Calculated properties

compound & space group & system & functional & result & observed \\
\hline
LuP2O2N3 & P21/c & - & r²SCAN & net spin moment 0.00 μB/atom & - \\
RbCa2Th2Ti4VO16 & C2/c & - & r²SCAN & enthalpy of formation -3.40 eV per atom & - \\
CaCoSi$_{2}$(010) surface & Pbcm & - & r²SCAN & r2SCAN molecular adsorption energy of NH$_{3}$ -0.76 eV & - \\
perovskite GdGaO$_{3}$(100) surface & - & - & r²SCAN & E$_{surf}$ 1.38 J m-2 & - \\
Cs2ZnGeS4 & C2 & - & HSE & calculated smallest direct band-gap energy E$_{g}$,dir 4.05 eV; bandgap calculated with spin–orbit coupling (SOC) 3.99 eV & - \\
Ta36CdSi17C18 & P-6m2 & - & r²SCAN & net spin moment 0.00 μB/atom & - \\
Mg5TeSe2S2 & I-4m2 & - & r2SCAN+rVV10 & mass per unit volume 3.03 g/cm^3; energy relative to competing phases 59 meV atom⁻¹; cohesive energy (E$_{coh}$) 3.73 eV per atom & - \\
Ba$_{2}$Pa$_{2}$O$_{7}$ & Fd$\bar{3}$m & face: (0 0 1) & r²SCAN & (001) surface energy (lowest-energy termination) 0.89 J m-2 & - \\
Tl2WO4 & Pnma & - & r²SCAN & mass per unit volume 7.65 g/cm^3; cohesive energy (E$_{coh}$) 5.11 eV per atom & Tl2WO4 (hexagonal): density = 7.854 g/cm³ \\
manganosite (MnO) & - & - & r2SCAN+U & calculated electronic band gap 2.09 eV & band gap = 3.9 eV \\
Ni2GeSi & Pmn21 & (111) surface, slab: large & RPBE & adsorption energy of atomic hydrogen at the GGA-RPBE level -0.46 eV; adsorption energy of atomic sulfur at the GGA-RPBE level -1.09 eV; DFT-RPBE ΔΔE_ads(H − S) 0.63 eV & - \\
CoPt$_{2}$(001) surface & C2/m & slab: large & RPBE & adsorption energy of atomic hydrogen at the GGA-RPBE level -0.05 eV; E$_{ads}$ of CO (RPBE) -0.91 eV; difference in adsorption energy (H minus CO) calculated with the RPBE functional 0.86 eV & - \\
TiAuIn & F$\bar{4}$3m & - & r²SCAN & net spin moment 0.00 μB/atom & - \\
ordered Ba$_{0.8}$Sr$_{0.2}$O & I4/m & - & r²SCAN & mass per unit volume 5.81 g/cm^3; energy relative to competing phases 15 meV atom⁻¹; cohesive energy (E$_{coh}$) 5.19 eV per atom & - \\
Mg$_{5}$Bi$_{2}$Te$_{2}$(0001) surface & P$\bar{3}$m1 & - & r2SCAN+rVV10 & ionization energy 4.99 eV & - \\
La$_{3}$IrO$_{6}$ & P2$_{1}$/c & - & HSE & cell volume per atom 14.6 Å3/atom & - \\
Ba$_{2}$CBi & Cc & - & r2SCAN+rVV10 & enthalpy of formation -0.77 eV per atom & - \\
KBaHfWO$_{5}$N & Imm2 & - & r²SCAN & shear modulus G 92 GPa; modulus of elasticity in tension 227 GPa & - \\
ZrRe$_{15}$O$_{32}$ & C2 & - & r²SCAN & cell volume per atom 10.6 Å3/atom & - \\
Cs2HgSnS4 & Pbca & - & r2SCAN+rVV10 & mass per unit volume 4.38 g/cm^3; energy relative to competing phases 53 meV atom⁻¹; cohesive energy (E$_{coh}$) 3.14 eV per atom & - \\
CaLaPb$_{6}$ & Fm$\bar{3}$m & - & r²SCAN & compression modulus 47 GPa & - \\
K$_{27}$Li$_{5}$Si$_{32}$ & R3 & - & derived from HSE06, and from the study of doping limits (r2SCAN, against HSE06's band edges) & doping-limit window width -0.26 eV & - \\
Al$_{2}$GeSe$_{4}$(0001) surface & P$\bar{3}$m1 & - & r2SCAN+D4 & E$_{surf}$ 0.10 J m-2 & - \\
Cu$_{2}$InS$_{3}$ & Cc & - & r²SCAN & net spin moment 0.00 μB/atom & - \\